Simulation summary

Formula & Space group & Case & Method & Remark & Result & measured \\
\hline
CsCNS & Pnma & +1% biaxial strain in the (001) plane & HSE06@PBE & - & calculated lowest direct bandgap 5.389 eV & - \\
calcium sulfate & F$\bar{4}$3m & +0.5% uniaxial deformation along [001] & GGA-PBE & - & calculated band gap 5.05 eV & - \\
wurtzite indium nitride & P6$_3$mc & - & PBE0 & - & calculated lowest direct bandgap 1.532 eV & band gap = 0.7 eV (wurtzite, 298 K, approximate) \\
Pt$_3$Au intermetallic & Pm$\bar{3}$m & fixed Ni$_3$Au cell & WC & without LO-TO splitting & maximum zone-center phonon frequency (no LO-TO splitting) 324 cm-1 & - \\
fluorite-type cobalt disilicide & Fm$\bar{3}$m & ε = +3% along [111], all other strain components zero & r²SCAN & - & mean density of states in a window of roughly ±0.2 eV centred on E$_F$ 0.336 states/eV per atom; average Fermi velocity 7.557 10⁵ m/s; energy relative to the unstrained structure 10.42 meV per atom; axial stress under uniaxial loading (tensile positive) 8.867 GPa & - \\
Hf2ZrTiO8 & P-42m & -1.5% biaxial strain in the (001) plane & GLLB-SC & - & calculated lowest direct bandgap 5.857 eV & - \\
CdZnS2 & P3m1 & +3% biaxial strain in the (10-10) plane, other dimensions held & MACE-MPA-0 (machine-learned potential) & - & energy relative to the unstrained structure 16.33 meV per atom; mean in-plane stress σ$_∥$ (positive = tensile) 3.494 GPa & - \\
beta-diniobium nitride & - & +2.4% (0001) biaxial strain, out-of-plane dimension fixed & vdW-DF-cx & - & mean density of states in a window of roughly ±0.2 eV centred on E$_F$ 0.417 states/eV per atom & - \\
Hf$_5$N$_5$O$_2$ & C2/m & - & r²SCAN & - & mean density of states in a window of roughly ±0.4 eV centred on E$_F$ 0.105 states/eV per atom & - \\
CdZnSe$_2$ (cadmium zinc selenide) & P$\bar{3}$m1 & - & LDA & - & electron effective mass 0.10 m₀ & - \\
SnSi9 & I-4 & - & SevenNet-0 (machine-learned potential) & - & lowest zone-centre optic mode frequency (negative when imaginary) 114.5 cm-1 & - \\
RbGaH4 & I-4m2 & +4.5% shear strain between [001] and [110] & MACE-MPA-0 (machine-learned potential) & - & energy relative to the unstrained structure -1.790 meV per atom; stress in shear -0.474 GPa & - \\
Cs4SnGeBr12 & R-3m & +3.38% shear strain between [1-100] and [0001] & GGA-PBEsol & - & energy relative to the unstrained structure 0.637 meV per atom; stress in shear 0.171 GPa & - \\
In$_5$As$_2$Sb$_3$ & R3m & - & PET-OMat-S (machine-learned potential) & - & average volume per atom 33.7 Å³/atom & - \\
RhCo$_3$ intermetallic & P2$_1$/m & - & SevenNet-l3i5 (machine-learned potential) & - & bulk elastic modulus 218 GPa & - \\
RbCuO (rubidium copper oxide) & I4/mmm & - & PBEsol+U & - & calculated lowest direct bandgap 1.570 eV & - \\
Si$_5$C$_3$ & R3m & 3 GPa & PBE+D3(BJ) & - & mean density of states in a window of roughly ±0.2 eV centred on E$_F$ 0.288 states/eV per atom & - \\
ZnCd$_2$F$_2$Br$_4$ & P4/mmm & - & LDA & - & electron effective mass 0.24 m₀ & - \\
rhombohedral antimony & - & +0.5% uniaxial deformation along [11$\bar{2}$0] & MS2 & - & calculated band gap 0.00 eV & unstrained Sb (amorphous): band gap = 0.1 eV \\
K$_2$Br$_3$ (potassium bromide) & R$\bar{3}$c & - & GGA-PBEsol & - & mean density of states in a window of roughly ±0.2 eV centred on E$_F$ 1.058 states/eV per atom & - \\
Zr$_2$GeSiO$_8$ & I$\bar{4}$ & -1.5% (110) biaxial strain & GGA-PBEsol & - & energy relative to the unstrained structure 5.110 meV per atom; mean in-plane stress σ$_∥$ (positive = tensile) -5.338 GPa & - \\
rocksalt titanium nitride & - & +2% uniaxial deformation along [001] & GFN1-xTB (tight binding) & - & average volume per atom 9.2 Å³/atom & unstrained TiN (Fm-3m): volume = 9.49 Å³/atom (diffraction) \\
SnSi$_4$C$_5$ & R3m & ε = +3% along [11$\bar{2}$0], all other strain components zero & GGA-PBEsol & - & calculated lowest direct bandgap 2.664 eV & - \\
germanium-III & - & - & rev-vdW-DF2 & - & calculated band gap 0.21 eV & - \\
TaRuS$_4$ (tantalum ruthenium sulfide) & P2$_1$/c & - & MACE-MPA-0 (machine-learned potential) & - & lowest zone-centre optic mode frequency (negative when imaginary) -79.82 cm-1 & - \\
InAlN$_2$ (indium aluminum nitride) & P3m1 & +2% (11$\bar{2}$0) biaxial strain, out-of-plane dimension fixed & GGA-PBEsol & - & energy relative to the unstrained structure 11.99 meV per atom; mean in-plane stress σ$_∥$ (positive = tensile) 7.278 GPa & - \\
Y$_2$GaN$_3$ (yttrium gallium nitride) & P$\bar{3}$m1 & 10 GPa & GGA-PBE & - & calculated lowest direct bandgap 1.709 eV & - \\
AlGa3O6 & Cm & +1% uniaxial strain along [001] & GGA-PBE & - & direction-averaged hole mass m$_h$ (harmonic mean) 3.572 m₀; energy relative to the unstrained structure 0.692 meV per atom; axial stress under uniaxial loading (tensile positive) 2.255 GPa & - \\
3R-molybdenum diselenide & - & +0.75% (0001) biaxial strain & rev-vdW-DF2 & - & electron effective mass 0.67 m₀ & MoSe2 (P63/mmc): electron mass = 0.8 m_e (monolayer) \\
V$_4$CN$_3$ & P3m1 & - & GGA-PBE & - & average volume per atom 10.9 Å³/atom & - \\
CuIn2Al3O8 & Cm & - & GGA-PBE & - & average volume per atom 11.4 Å³/atom & - \\
MoW$_3$Se$_8$ (molybdenum tungsten selenide) & - & sheet, +1% equibiaxial in-plane strain & GGA-PBEsol & - & valence band maximum below the vacuum level 5.24 eV & - \\